First-principles data

BaHgCu2P2 [P-3m1]
functional: r²SCAN
calculated band gap: 0.00 eV

strontium lead oxide Sr2PbO4 [Cmce]
functional: GGA-PBEsol
calculated band gap: 1.51 eV
lab value: Sr2PbO4 (orthorhombic Pbam): band gap 1.75 eV (powder, 300 K, UV-Vis diffuse reflectance)

Na2SnTe3 [Cmc21]
functional: PBE0-1/3
calculated band gap: 2.87 eV

c-TiS2, under uniaxial strain of -1.6% in the [001] direction
functional: GGA-PBEsol
calculated band gap: 0.00 eV
lab value: unstrained TiS2 (C6, P-3m1): optical gap 0.7 eV (298 K, Ti1+xS2, x near 0)

Al3In2AsP4 [R3m]
functional: HISS
calculated band gap: 1.71 eV

La3Ni2S6 [I4/mmm], +1.2% biaxial strain in the (001) plane
functional: LDA
calculated band gap: 0.00 eV

tin gallium oxide Sn7Ga2O6 [C2/m]
functional: HSE
calculated band gap: 0.00 eV

Cd5S2Se3 [I4/mmm], under uniaxial strain of -1.2% in the [001] direction
functional: HSE
calculated band gap: 0.53 eV

InAg2AsTe4 [I-4]
functional: PBE0
calculated band gap: 1.64 eV

CO2 [P4_2/mnm], at 3 GPa
functional: LDA
calculated band gap: 6.04 eV

YSr2SbO6 [P2_1/c], at 8 GPa
functional: HSE
calculated band gap: 6.24 eV

In3AlO [Pm-3m], on the lattice of Sc3AlO
functional: HSE
calculated band gap: 0.00 eV

gallium scandium nitride Ga2Sc3N5 [C2/m], +3% isotropic strain within the (010) plane
functional: optB86b-vdW
calculated band gap: 1.11 eV

aluminum niobium oxide AlNbO4 [Cmcm]
functional: r²SCAN
calculated band gap: 4.03 eV

barium lanthanum oxide BaLa2O4 [Cmcm], +1.5% [100] uniaxial strain, lateral dimensions fixed
functional: vdW-DF2
calculated band gap: 2.83 eV

Co3Ga2Zn2 [R-3m]
functional: SOGGA
calculated band gap: 0.00 eV